Calculated properties

Th2(CN2)N2 (space group Cmce) / DFT-r2SCAN (remark: without LO-TO splitting) / highest optical phonon frequency at Γ: 2006 cm-1
silver fluoride (space group F-43m) / DFT-r2SCAN / mean atomic volume: 19.1 Å3/atom [measured: AgF (Fm-3m): volume 14.89 Å³/atom (diffraction)]
cesium copper zirconium telluride CsCuZrTe3 (space group Cmcm) / DFT-r2SCAN / mean atomic volume: 33.0 Å3/atom
strontium hexaborate (space group P31) / r2SCAN+rVV10 / D_calc: 2.58 g/cc / formation energy ΔE_cp relative to the most competing phases: 141 meV per atom / E_coh: 6.67 eV atom⁻¹
scandium titanium nitride ScTi2N3 (space group I4/mmm) / DFT-r2SCAN / formation enthalpy: -2.00 eV atom⁻¹
scandium molybdenum oxide Sc2MoO6 (space group P-31m) / an independent-particle absorption spectrum (r2SCAN+rVV10, shifted to HSE06's gap) / 589 nm birefringence: 0.157 / optical constant n at 589 nm: 2.66 / computed absorption onset offset E_onset − E_g: 0.05 eV
6H-barium germanate / DFT-r2SCAN / static k value: 20.7
thallium barium tantalum oxide TlBa2TaO6 (space group Fm-3m) / DD-r2SCANH with spin-orbit coupling / DD-r²SCANH E_g(min. direct) − E_g(fundamental): 0.35 eV
lithium zinc phosphide (space group F-43m) / r2SCAN+rVV10 / largest squared coupling factor of the longitudinal thickness mode: 2.6 % / piezoelectric charge coefficient d_33 along the direction of its maximum: 5.7 pC/N / largest e_33 over all crystal orientations: 0.72 C/m² / highest longitudinal piezoelectric g constant: 44.0 mV m/N / hydrostatic piezoelectric coefficient d_h: 0.0 pC/N / highest piezoelectric charge constant in shear: 9.9 pC/N
LiNbN2 (space group P63/mmc) / DFT-r2SCAN / formation enthalpy: -1.07 eV atom⁻¹
Rh-Ir-Pt-Cu compound Rh2IrPt4Cu2 (space group I4mm) / DFT-PBEsol / formation enthalpy: -0.06 eV atom⁻¹
NaPS3 (space group R3c) / r2SCAN+rVV10 / mean atomic volume: 24.9 Å3/atom
rhombohedral lanthanum oxyfluoride / DFT-r2SCAN / computed band-gap energy: 4.67 eV
Hf2PtSe4S2 (space group C2/m) / r2SCAN+D4 / mean atomic volume: 24.0 Å3/atom
Yb-Pd-In compound Yb2Pd2In (space group P4/mbm) / DFT-r2SCAN / mean atomic volume: 21.8 Å3/atom
Si2Se3Cl2 (space group Imm2) / r2SCAN+D4 / D_calc: 3.21 g/cc
Cs-Ga-Pb compound CsGaPb2 (space group P4/mmm) / r2SCAN with spin-orbit coupling / E_inv (r2SCAN, negative for inverted bands): 0.48 eV
Be2P2S6 (space group C2/m) / r2SCAN+rVV10 / magnetic moment: 0.00 μB per atom
LiAs3O4Cl2 (space group Pc) / DFT-HSE06 / computed band-gap energy: 3.79 eV
KZr3AsS4 (space group P2/m) / r2SCAN+rVV10 / magnetic moment: 0.00 μB per atom
yttrium zirconium oxide Y2Zr3O9 (space group P-1) / DFT-r2SCAN / mean atomic volume: 12.4 Å3/atom
bismuth triborate (space group R3) / DFT-HSE06 / computed E_g (direct): 6.55 eV / computed band gap in the presence of spin-orbit coupling: 5.42 eV / D_calc: 4.48 g/cc / formation energy ΔE_cp relative to the most competing phases: 36 meV per atom [measured: BiB3O6 (C2): band gap 4.55 eV (single crystal); BiB3O6 (C2): density 4.9 g/cm³]
La-Pd-Al compound LaPdAl3 (space group I4mm) / DFT-r2SCAN / formation enthalpy: -0.75 eV atom⁻¹
NaInH4 (space group I41/a) / DFT-r2SCAN / Raman shift of the strongest line from 1500 to 3000 cm⁻¹: 1644 cm-1 / Raman efficiency of the most intense line between 1500 and 3000 cm⁻¹: 1119.7 10⁻⁹ per cm and steradian / total Raman scattering efficiency in the 1500–3000 cm⁻¹ range (excluding LO modes): 1583.6 10⁻⁹ per cm and steradian / fraction of the full spectrum's integrated Raman intensity due to the strongest line from 1500 to 3000 cm⁻¹: 45 %
Li-Ba-Sn compound LiBaSn2 (space group Cmcm) / DFT-r2SCAN / mean atomic volume: 29.4 Å3/atom
Mg-Rh-Al compound Mg2Rh3Al2 (space group I4/mmm) / DFT-r2SCAN / mean atomic volume: 14.7 Å3/atom
ScO(HCO2) (space group Pmm2) / DFT-r2SCAN (remark: without LO-TO splitting) / highest optical phonon frequency at Γ: 3059 cm-1
Ca-Cu-Ga compound CaCuGa (space group Pnma) / r2SCAN+rVV10 / mean absorption cross section per unit volume of a small sphere in water at wavelengths from 700 to 1350 nm: 6.0 μm² per μm³ / mean absorption cross section per unit volume of a small sphere in water at wavelengths from 400 to 700 nm: 21.4 μm² per μm³
zircon-type scandium phosphate (space group I41/amd) / DFT-HSE06 / magnetic moment: 0.00 μB per atom
strontium calcium platinum phosphide SrCaPt2P2 (space group P-3m1) / r2SCAN+rVV10 / mean atomic volume: 20.7 Å3/atom
sodium scandium bismuth telluride NaSc3Bi2Te2 (space group R-3m) / r2SCAN+rVV10 / D_calc: 6.23 g/cc / formation energy ΔE_cp relative to the most competing phases: 7 meV per atom / E_coh: 4.11 eV atom⁻¹ / total DOS at the Fermi energy: 0.14 per eV per atom
lutetium aluminum silicide LuAl2Si2 (space group P-3m1), compare: mixture / DFT (LDA) / V_LDA: 18.40 Å3/atom / E_form calculated within the LDA: -0.356 eV atom⁻¹